| Crystal | Space group | Case | Method | Remark | Volume [Å³/atom] | measured |
|---|---|---|---|---|---|---|
| monoclinic C8H4P2 | P21/c | - | rVV10 | doubtful: it relaxed to a cell whose proportions differ from the given one's by over 8% | 14 | - |
| rhombohedral Nb4C3P | R-3m | - | r2SCAN | - | 12 | - |
| tetragonal In2AsP | P4/nmm | - | GFN1-xTB (tight binding) | - | 20 | - |
| orthorhombic CeNi | Cmcm | - | MACE-MPA-0 (machine-learned potential) | doubtful: it relaxed to a cell whose proportions differ from the given one's by over 8% | 20 | - |
| C4H11NO2Te | Pmn21 | at 6 GPa | rVV10 | - | 7 | - |
| trigonal WSn3S2Se6 | P3m1 | - | r2SCAN+rVV10 | - | 24 | - |
| orthorhombic Ge5SiC4 | Imm2 | P = 3 GPa | r2SCAN | - | 14 | - |
| trigonal NaLi2AcP2 | P-3m1 | - | SCAN | - | 20 | - |
| FeNi2Au | R-3m | - | EAM (force field) | - | 13 | - |
| cubic Cu2CoSn | F-43m | - | r2SCAN | - | 13 | - |
| cubic SnP2 | Pa-3 | - | rSCAN | - | 21 | - |
| rhombohedral IrPt2AgO6 | R3 | - | SevenNet-0 (machine-learned potential) | - | 12 | - |
| tetragonal Ge7Si | P-4m2 | - | PBEsol | - | 23 | - |
| MoF6 | Im-3m | at 6 GPa | PET-OMat-S+D3(BJ) (machine-learned potential) | - | 15 | MoF6 (Pnma) at ambient pressure: volume 14.84 Å³/atom (diffraction) |
| tetragonal Mo8Cr | I4/mmm | +2% biaxial strain parallel to (001) | PET-OMAD-S (machine-learned potential) | - | 15 | - |
| monoclinic Ba2BiTaO6 | - | +1.5% biaxial strain parallel to (010) | MACE-MPA-0 (machine-learned potential) | - | 17 | - |